First-principles data

[DFT (PBE)] SrLaFe2O6 (P4/mmm), no spin: average volume per atom = 11.2 Å³ per atom
[DFT (PBE)] PrNi2Si2 (I4/mmm, No. 139): average volume per atom = 15.7 Å³ per atom; vs observed: volume = 15.72 Å³/atom (diffraction)
[DFT-LDA] SmPd2Ga2 (I4/mmm, No. 139), (110) plane strained biaxially by -2%: average volume per atom = 17.7 Å³ per atom; vs observed: unstrained SmPd2Ga2 (I4/mmm): volume = 18.52 Å³/atom (298 K, diffraction)
[SevenNet-l3i5 (machine-learned potential)] HfZr2TiO8 (Pmm2, No. 25): average volume per atom = 11.2 Å³ per atom
[DFT (PBEsol)] Mg3SnSe2Te2 (Pmmm): average volume per atom = 24.8 Å³ per atom
[vdW-DF-cx] zinc-blende GaN (F-43m): average volume per atom = 11.4 Å³ per atom; vs observed: GaN (P63mc): volume = 11.52 Å³/atom (diffraction)
[DFT (PBEsol)] Li2CrF6 (P42/mnm, No. 136): average volume per atom = 10.3 Å³ per atom; vs observed: Li2CrF6 (P21/c): volume = 10.38 Å³/atom (diffraction)
[PET-OMAD-S (machine-learned potential)] W2PtSi3 (Cm, No. 8): average volume per atom = 14.0 Å³ per atom